Calculated properties

monoclinic Ga2S3 [Cc, No. 9] | HSE06 | V/N: 22.3 Å^3/atom; vs expt.: volume 21.34 Å³/atom (294 K, diffraction)
Y5Al2O2 (101) [Imma, No. 74] | r2SCAN | surface energy: 1.06 J/m²
LaAl4 [I4/mmm, No. 139] | r2SCAN | shear modulus: 30 GPa | Young's modulus of elasticity: 80 GPa
ZnGeAsP [I212121, No. 24] | DD-RSH-CAM with spin-orbit coupling | offset of the lowest direct gap above the band gap calculated with DD-RSH-CAM: 0.04 eV
LiBaGe2 [Pnma, No. 62] | r2SCAN | shear modulus: 27 GPa | Young's modulus of elasticity: 66 GPa
Ta4FeGa [P4/mmm, No. 123] | r2SCAN | magnetic moment: 0.00 Bohr magnetons per atom
Rb2Te3 (101) [Pnma, No. 62] | r2SCAN+rVV10 | surface energy: 0.25 J/m²
orthorhombic La2CoO4 [Cmce, No. 64] | r2SCAN | shear modulus: 61 GPa | Young's modulus of elasticity: 160 GPa
Li2CuSb [F-43m, No. 216], temperature: 300 | Boltzmann equation in the hybrid HSE06 | average κL at 300 K (HSE06, BTE): 3.56 W/m-K | HSE06 Boltzmann-transport lattice thermal conductivity κl along the poorest-conducting direction at 300 K: 3.56 W/m-K | lattice thermal conductivity anisotropy ratio κ_max/κ_min at 300 K (BTE, HSE06): 1.00 | average phonon broadening relative to mode frequency at 300 K from the BTE with the HSE06 hybrid functional: 3.32 % | off-diagonal fraction κOD/κL at 300 K from phonon Boltzmann transport at the HSE06 level: 6.93 %
Cu3TaTe2S2 [Cmm2] | r2SCAN | lattice contribution to the thermal conductivity along a at 300 K (Boltzmann transport, r2SCAN functional): 5.05 W/m-K | κ_lat,b (300 K, BTE, r2SCAN): 4.79 W/m-K | c-axis phonon thermal conductivity κph at T = 300 K (Boltzmann transport equation, r²SCAN meta-GGA): 4.26 W/m-K | κ-weighted median phonon MFP (r2SCAN, BTE, 300 K): 69.8 nm | average LTC at 300 K excluding isotope scattering, from r2SCAN Boltzmann transport calculations: 4.77 W/m-K | proportion of the scattering of heat-conducting phonons due to four-phonon processes at 300 K with the r²SCAN meta-GGA: 10.1 %
GdCrO3 [Pnma] | HSE06, on the structure from r2SCAN | high-frequency dielectric constant (HSE06): 4.76
N [P42/mnm, No. 136] | HSE06 with spin-orbit coupling | ΔE_valley (VBM, HSE06): 0.000 meV | proportion of Rashba-type spin texture at the CB edge calculated with HSE06: 0.00 % | proportion of Rashba-type spin texture at the VB edge calculated with HSE06: 0.00 %
SiSe [Pnma, No. 62] | AMSET without the carriers' screening of phonons (r2SCAN's bands fitted to HSE06's, with spin-orbit coupling) | relative contribution of polar optical phonons to electron scattering in the pure crystal at 300 K: 81 % | ratio of the maximum n-type power factor along the best axis to the worst-axis power factor at the same carrier concentration (AMSET, 300 K): 2.1 | n-type PF_max at 300 K (AMSET, best axis): 25.8 μW/(cm K²) | σ (AMSET, ne = 10¹⁹ cm⁻³, T = 300 K): 263 S/cm | electron mobility at n = 10¹⁹ cm⁻³ and 300 K (AMSET): 164 cm² V⁻¹ s⁻¹
BaCu2O2 (101) [I41/amd, No. 141] | r2SCAN | surface energy: 0.84 J/m²
Bi4MgTe7 [P-3m1, No. 164] | strained cells' stresses (r2SCAN+rVV10) | longitudinal modulus used as AMSET input: 56 GPa
Na2Ni3O5 [P-1, No. 2], temperature: 300 | Boltzmann equation in r2SCAN+U (remark: without scattering by spins) | κl,avg at T = 300 K from r²SCAN+U: 7.72 W/m-K | lattice thermal conductivity along the least conductive direction at 300 K (BTE, r2SCAN+U): 5.49 W/m-K | r2SCAN+U Boltzmann-transport phonon thermal conductivity anisotropy factor (highest/lowest direction) at T = 300 K: 1.94
ZnCr5Se8 (111) [F-43m, No. 216] | r2SCAN | surface energy: 0.69 J/m²
BaLaMgRuO6 [Cm, No. 8] | r2SCAN | magnetic moment: 0.00 Bohr magnetons per atom
Cs2LiAlCl6 [P-3m1] | r2SCAN+rVV10 | ρ: 3.26 g/cm³ | energy above the convex hull of competing phases: -17 meV/atom | cohesive energy: 3.66 eV per atom
Cd2Sn2SbP3 [C2] | HSE06 | calculated minimum direct energy gap: 0.75 eV
Na2ZnGe [Cmcm] | r2SCAN | ΔHf: -0.21 eV per atom
Mg2TeS [R3m, No. 160] | r2SCAN+rVV10 | maximum directional lattice thermal conductivity at 300 K from the Boltzmann transport equation with r2SCAN: 12.80 W/m-K
CaGeTe2 [Pm, No. 6] | perturbation theory (r2SCAN) | ion-clamped dielectric constant passed to AMSET: 11.9
Ba3In2O6 [I4/mmm, No. 139] | r2SCAN | ΔHf: -2.41 eV per atom
Li3Mn2Cl8 [C2/m, No. 12] | r2SCAN+U+rVV10 | bulk elastic modulus: 26 GPa
Li4Ni3Ti3Sb2O16 [C2, No. 5], temperature: 300, grain: 50 | r2SCAN+U (remark: without scattering by spins) | r2SCAN+U Boltzmann-transport lattice thermal conductivity κl along the highest-κ direction at 300 K: 8.53 W/m-K | directionally averaged isotopically pure lattice thermal conductivity κ_lat at 300 K from the Boltzmann transport equation with r²SCAN+U: 6.95 W/m-K | lattice thermal conductivity along the a axis at 300 K from the Boltzmann transport equation with r2SCAN+U: 7.06 W/m-K | b-axis κL at 300 K from the phonon BTE with r2SCAN+U: 8.53 W/m-K | c-axis lattice thermal conductivity at 300 K from the Boltzmann transport equation with r2SCAN+U: 5.24 W/m-K
Ca2VO3 [Immm, No. 71] | r2SCAN | V/N: 12.8 Å^3/atom
Na2C2O4 [P21/c, No. 14] | r2SCAN | high-frequency dielectric constant ε∞ (r2SCAN): 2.30
IrGeAs [P21/c, No. 14] | r2SCAN | bulk elastic modulus: 167 GPa
Cu2Ga2TeSe3 [C2, No. 5] | r2SCAN+rVV10 | lattice contribution to the thermal conductivity along a at 300 K (Boltzmann transport, r2SCAN functional): 8.07 W/m-K | κ_lat,b (300 K, BTE, r2SCAN): 7.06 W/m-K | c-axis phonon thermal conductivity κph at T = 300 K (Boltzmann transport equation, r²SCAN meta-GGA): 8.00 W/m-K | κ-weighted median phonon MFP (r2SCAN, BTE, 300 K): 178.8 nm | average LTC at 300 K excluding isotope scattering, from r2SCAN Boltzmann transport calculations: 7.82 W/m-K | r2SCAN BTE 4ph share of heat-carrying phonon scattering at T = 300 K: 14.0 %
LiGaMo2O8 [P-1, No. 2] | r2SCAN | ΔHf: -2.15 eV per atom
AgMg2GaSe4 [Pmn21, No. 31] | r2SCAN+rVV10 | ΔHf: -0.98 eV per atom